C2NbTa in No. 187; PET-OMat-S (machine-learned potential); G_VRH 105.5 GPa; modulus of elasticity (Hill average) 280.2 GPa; elastic stiffness coefficient c11 440.6 GPa; elastic stiffness coefficient c12 179.6 GPa; elastic stiffness coefficient c13 151.6 GPa; elastic stiffness coefficient c33 618.9 GPa
NiPd2Pt2 in No. 8; PET-OMat-S (machine-learned potential); G_VRH 55.86 GPa; modulus of elasticity (Hill average) 152.8 GPa; highest Γ-point phonon frequency of the simulation cell 205.1 cm^-1; mixing enthalpy with respect to C2/m Pt2Ni3 and C2/m Pt2Pd3 20.07 meV/atom; Poisson's ratio (Voigt–Reuss–Hill average) 0.368; isotropic aggregate VP 4.214 km/s
As3PPd2 in No. 1; DFT (LDA); G_VRH 50.21 GPa; modulus of elasticity (Hill average) 129.7 GPa; highest Γ-point phonon frequency of the simulation cell 384.2 cm^-1; mixing enthalpy with respect to C2/c PdAs2 and C2/c PdP2 15.25 meV/atom; Poisson's ratio (Voigt–Reuss–Hill average) 0.292; isotropic aggregate VP 4.885 km/s
GeSSe in No. 156; MACE-MPA-0+D3(BJ) (machine-learned potential); G_VRH 18.82 GPa; modulus of elasticity (Hill average) 49.36 GPa; elastic stiffness coefficient c11 127.4 GPa; elastic stiffness coefficient c12 53.95 GPa; elastic stiffness coefficient c13 13.74 GPa; elastic stiffness coefficient c33 44.81 GPa
Ge5Si3Sn2 in No. 5; MACE-MPA-0 (machine-learned potential); G_VRH 28.79 GPa; modulus of elasticity (Hill average) 74.69 GPa
spinel cadmium chromium sulfide; DFT-PBE; G_VRH 31.97 GPa; modulus of elasticity (Hill average) 84.89 GPa; elastic stiffness coefficient c11 111.3 GPa; elastic stiffness coefficient c12 67.58 GPa; elastic stiffness coefficient c44 41.26 GPa; largest local magnetic moment (spin contribution) 2.721 Bohr magnetons [measured: ordered moment = 3 μB (normal cubic spinel, single crystal, for Cr, 2 K, SQUID magnetometry)]
As2S3Y4 in No. 187; DFT (LDA); G_VRH 33.09 GPa; modulus of elasticity (Hill average) 86.30 GPa; elastic stiffness coefficient c11 121.5 GPa; elastic stiffness coefficient c12 65.59 GPa; elastic stiffness coefficient c13 36.95 GPa; elastic stiffness coefficient c33 138.6 GPa
AlGaIn2Sb4 in No. 111; PET-OMAD-S (machine-learned potential); G_VRH 23.22 GPa; modulus of elasticity (Hill average) 59.20 GPa; elastic stiffness coefficient c11 63.74 GPa; elastic stiffness coefficient c12 33.03 GPa; elastic stiffness coefficient c13 33.98 GPa; elastic stiffness coefficient c33 65.21 GPa
AuCu2PdSn2 in No. 107; PET-OMAD-S (machine-learned potential); G_VRH 29.44 GPa; modulus of elasticity (Hill average) 81.25 GPa; elastic stiffness coefficient c11 143.8 GPa; elastic stiffness coefficient c12 93.60 GPa; elastic stiffness coefficient c13 100.2 GPa; elastic stiffness coefficient c33 138.3 GPa
Cd3HgS2Te2 in No. 8; SevenNet-l3i5 (machine-learned potential); G_VRH 12.02 GPa; modulus of elasticity (Hill average) 32.75 GPa; highest Γ-point phonon frequency of the simulation cell 237.8 cm^-1; mixing enthalpy with respect to Cm Cd3HgTe4 and Cm Cd3HgS4 46.20 meV/atom; Poisson's ratio (Voigt–Reuss–Hill average) 0.362; isotropic aggregate VP 3.124 km/s
zinc-blende InSb in F-43m; DFT-PBE (remark: doubtful); G_VRH 13.94 GPa; modulus of elasticity (Hill average) 37.17 GPa; elastic stiffness coefficient c11 50.84 GPa; elastic stiffness coefficient c12 30.19 GPa; elastic stiffness coefficient c44 17.05 GPa; Poisson's ratio (Voigt–Reuss–Hill average) 0.333 [measured: shear modulus = 24.2 GPa (zincblende, isotropic polycrystal average), Young's modulus = 61.9 GPa (zincblende, isotropic polycrystal average), C11 = 66.7 GPa (cubic, single crystal), C12 = 37.88 GPa (single crystal, 0 K, ultrasonic pulses), C44 = 30 GPa (cubic, single crystal, 298 K, adiabatic), Poisson's ratio = 0.27 (sphalerite)]
GeSi3 in No. 115; GFN1-xTB (tight binding); G_VRH 43.11 GPa; modulus of elasticity (Hill average) 109.9 GPa; elastic stiffness coefficient c11 145.0 GPa; elastic stiffness coefficient c12 38.27 GPa; elastic stiffness coefficient c13 59.94 GPa; elastic stiffness coefficient c33 123.3 GPa
AlGa3P4 in No. 215; DFT-PBEsol; G_VRH 50.99 GPa; modulus of elasticity (Hill average) 127.6 GPa; highest Γ-point phonon frequency of the simulation cell 430.1 cm^-1; mixing enthalpy with respect to F-43m GaP and F-43m AlP 3.178 meV/atom; Poisson's ratio (Voigt–Reuss–Hill average) 0.251; HV (empirical estimate) 7.699 GPa
Ag2Li in No. 164; PET-OMAD-S (machine-learned potential); G_VRH 29.73 GPa; modulus of elasticity (Hill average) 77.91 GPa; elastic stiffness coefficient c11 134.2 GPa; elastic stiffness coefficient c12 58.88 GPa; elastic stiffness coefficient c13 28.61 GPa; elastic stiffness coefficient c33 121.4 GPa
Ga2In5N7 in No. 160; PET-MAD-S 1.6+D3(BJ) (machine-learned potential); G_VRH 60.99 GPa; modulus of elasticity (Hill average) 161.2 GPa; elastic stiffness coefficient c11 248.2 GPa; elastic stiffness coefficient c12 104.5 GPa; elastic stiffness coefficient c13 88.57 GPa; elastic stiffness coefficient c33 300.2 GPa
Al2B2P3N in Fmm2; DFT-PBEsol; G_VRH 80.70 GPa; modulus of elasticity (Hill average) 202.7 GPa; highest Γ-point phonon frequency of the simulation cell 762.6 cm^-1; mixing enthalpy with respect to P-4m2 AlBN2 and P-4m2 AlBP2 134.2 meV/atom; Poisson's ratio (Voigt–Reuss–Hill average) 0.256; isotropic aggregate VP 9.328 km/s
CsI6PtRb in No. 216; SevenNet-0+D3(BJ) (machine-learned potential); G_VRH 4.01 GPa; modulus of elasticity (Hill average) 10.92 GPa; highest Γ-point phonon frequency of the simulation cell 145.3 cm^-1; mixing enthalpy with respect to Fm-3m Rb2PtI6 and Fm-3m Cs2PtI6 0.742 meV/atom; Poisson's ratio (Voigt–Reuss–Hill average) 0.361; isotropic aggregate VP 1.827 km/s
K3OS2 in No. 143; SevenNet-l3i5 (machine-learned potential); G_VRH 6.98 GPa; modulus of elasticity (Hill average) 19.23 GPa; highest Γ-point phonon frequency of the simulation cell 771.0 cm^-1; Poisson's ratio (Voigt–Reuss–Hill average) 0.378; isotropic aggregate VP 4.199 km/s; transverse wave speed cT in a polycrystalline solid 1.858 km/s
AlCu2GaO4 in No. 58; MACE-MPA-0+D3(BJ) (machine-learned potential); G_VRH 62.90 GPa; modulus of elasticity (Hill average) 166.9 GPa; highest Γ-point phonon frequency of the simulation cell 731.4 cm^-1; Poisson's ratio (Voigt–Reuss–Hill average) 0.327; isotropic aggregate VP 6.589 km/s; transverse wave speed cT in a polycrystalline solid 3.343 km/s
MgZn3 in No. 194; PET-OMAD-S (machine-learned potential); G_VRH 25.15 GPa; modulus of elasticity (Hill average) 67.13 GPa; elastic stiffness coefficient c11 91.24 GPa; elastic stiffness coefficient c12 47.23 GPa; elastic stiffness coefficient c13 55.99 GPa; elastic stiffness coefficient c33 114.7 GPa
CGe2Si2Sn in No. 156; PET-MAD-S 1.6 (machine-learned potential); G_VRH 54.54 GPa; modulus of elasticity (Hill average) 135.2 GPa; elastic stiffness coefficient c11 167.0 GPa; elastic stiffness coefficient c12 51.70 GPa; elastic stiffness coefficient c13 37.78 GPa; elastic stiffness coefficient c33 190.0 GPa
Sn2SiGeO8 in Immm; MACE-MPA-0 (machine-learned potential); G_VRH 113.0 GPa; modulus of elasticity (Hill average) 286.3 GPa; highest Γ-point phonon frequency of the simulation cell 777.1 cm^-1; mixing enthalpy with respect to Cmmm SnGeO4 and Cmmm SnSiO4 2.442 meV/atom; Poisson's ratio (Voigt–Reuss–Hill average) 0.267; isotropic aggregate VP 7.658 km/s
BGaNP in No. 31; DFT (r2SCAN); G_VRH 132.1 GPa; modulus of elasticity (Hill average) 316.6 GPa; Poisson's ratio (Voigt–Reuss–Hill average) 0.198; HV (empirical estimate) 19.95 GPa; isotropic aggregate VP 8.883 km/s; transverse wave speed cT in a polycrystalline solid 5.449 km/s
Cd2Mg2SeTe3 in No. 8; PET-OMAD-S (machine-learned potential); G_VRH 12.16 GPa; modulus of elasticity (Hill average) 33.02 GPa; Poisson's ratio (Voigt–Reuss–Hill average) 0.357